Computed values

crystal  space group  case  method  remark  result  observed
monoclinic MnSbO2I  #11  -  DFT (r2SCAN)  not the ground state; without LO-TO splitting  highest zone-center phonon frequency 573 cm-1  -
Mo2SSeTe2  R3m  -1.2% biaxial strain in the (0001) plane  rVV10  -  energy relative to the unstrained cell 3.612 meV/atom; mean in-plane stress, positive in tension -2.146 GPa  -
tetragonal ZnCdMg2O4  #115  under biaxial strain of +3% in the (001) plane  hybrid DFT (HSE06)  -  calculated smallest direct gap 2.935 eV  -
trigonal V3S5Se  #156  -  optPBE-vdW  -  calculated band gap 0.00 eV  -
cubic Ba2As  #225  -  hybrid DFT (HSE06)  -  volume 40.1 Å³/atom  Ba2As (I4/mmm): volume 38.07 Å³/atom (diffraction)
tetragonal SrBa4O5  #87  -  DFT (PBEsol)  doubtful: two programs disagree under PBEsol  static dielectric constant 89.6  -
tetragonal AlIn3P4  #121  under biaxial strain of -2.4% in the (100) plane  hybrid DFT (HSE06)  -  calculated band gap 2.04 eV  AlIn3P4 (alloy, P63mc): band gap 2.05 eV (nanostructure, 300 K, cathodoluminescence)
tetragonal ThHfCl8  #119  -  DFT (r2SCAN)  -  lowest optical phonon at the zone centre (negative if imaginary) 33.26 cm⁻¹; mean electronic relative permittivity 3.827; long-wavelength refractive index (mean over directions) 1.956; birefringence (extraordinary less ordinary index) -0.126  -
Zn2Ge  Fm-3m  -  DFT (r2SCAN)  -  lowest optical phonon at the zone centre (negative if imaginary) 128.9 cm⁻¹  -
Ti4GeSi  I422  -  DFT (PBEsol)  without LO-TO splitting  highest zone-center phonon frequency 414 cm-1  -
trigonal MoTiS3Te  #156  -  rVV10  -  lowest optical phonon at the zone centre (negative if imaginary) 28.82 cm⁻¹  -
trigonal Cr6N  #162  cell parameters taken from Cr6O  hybrid DFT (HSE06)  -  density of states within about 0.2 eV of the Fermi level 0.480 states/eV per atom  -
alpha-rhombohedral B  -  uniaxial strain ∥ [11-20]: +0.75%  rMS-RPBEl  -  energy relative to the unstrained cell 0.507 meV/atom; uniaxial stress, positive in tension 3.122 GPa  -
orthorhombic VTaHf  #74  -  DFT (PBEsol)  -  volume 17.5 Å³/atom  -
tetragonal GaLaSiN  #129  -  DFT (PBEsol)  -  volume 17.3 Å³/atom  -
cubic Laves phase Ni2Zr  -  -  DFT (r2SCAN)  -  formation energy -0.39 eV/atom  -